{"formula": "trigonal Ti2CN4", "sg": "P-3m1, trigonal", "xc": "r2SCANh+SOC", "volume [Å³/atom]": 10.4}
{"formula": "tetragonal CoNi2MgC", "sg": "P4/mmm, tetragonal", "xc": "HSE06 hybrid DFT", "remark": "doubtful: the cells may be in different spin or electronic states, so their differences needn't come from the stated change", "volume [Å³/atom]": 10.6}
{"formula": "SiGe", "sg": "P-6m2", "xc": "Tersoff (force field)", "volume [Å³/atom]": 21.3}
{"formula": "cubic MgLaZnIn", "sg": "F-43m, cubic", "xc": "r2SCAN meta-GGA", "volume [Å³/atom]": 24.5}
{"formula": "trigonal RbCsPtC2", "sg": "P3m1, trigonal", "xc": "HSE06 hybrid DFT", "volume [Å³/atom]": 28.2}
{"formula": "tetragonal Pd4PtAg4", "sg": "I4/mmm, tetragonal", "xc": "DFT (PBEsol)", "volume [Å³/atom]": 15.4}
{"formula": "monoclinic TaNbAs4", "sg": "Cm, monoclinic", "case": "under uniaxial strain of -1.5% in the [001] direction", "xc": "MACE-MPA-0 (machine-learned potential)", "volume [Å³/atom]": 18.0}
{"formula": "rhombohedral ScAlPAs", "sg": "R3m, rhombohedral", "case": "(11-20) plane strained biaxially by +1%", "xc": "MS-B86bl", "volume [Å³/atom]": 25.4}
{"formula": "alpha-Ta2C", "sg": "P-3m1, trigonal", "xc": "r2SCAN+SOC", "volume [Å³/atom]": 13.8, "measured": "volume 13.77 Å³/atom (293 K, diffraction)"}
{"formula": "hexagonal NaICl2", "sg": "P63/mmc, hexagonal", "xc": "r2SCAN meta-GGA", "volume [Å³/atom]": 32.1}
{"formula": "TiTa2W3N6", "sg": "P3m1", "xc": "r2SCAN+D3(BJ)", "volume [Å³/atom]": 10.2}
{"formula": "trigonal Ge2As2Te5", "sg": "P-3m1, trigonal", "xc": "rVV10", "volume [Å³/atom]": 29.1}
{"formula": "cubic CsBaHgSb", "sg": "F-43m, cubic", "xc": "vdW-DF3-opt2", "volume [Å³/atom]": 38.7}
{"formula": "trigonal HgCd2Zn3Te6", "sg": "P3m1, trigonal", "xc": "PET-OMat-S (machine-learned potential)", "volume [Å³/atom]": 33.0}
{"formula": "monoclinic YNbO4", "sg": "P2/c, monoclinic", "xc": "HSE06 hybrid DFT", "volume [Å³/atom]": 12.1, "measured": "YNbO4 (C2/c): volume 12.22 Å³/atom (diffraction)"}
{"formula": "tetragonal AgNaCdSiS4", "sg": "I-4, tetragonal", "xc": "r2SCAN meta-GGA", "volume [Å³/atom]": 23.1}